First-principles data

- ordered Ga₀.₅Al₁.₅O₃ (R3): hybrid DFT (HSE06) theoretical band gap 6.84 eV; vs observed: Ga0.5Al1.5O3 (alloy, R-3c): band gap = 7.88 eV (film, XPS energy-loss onset)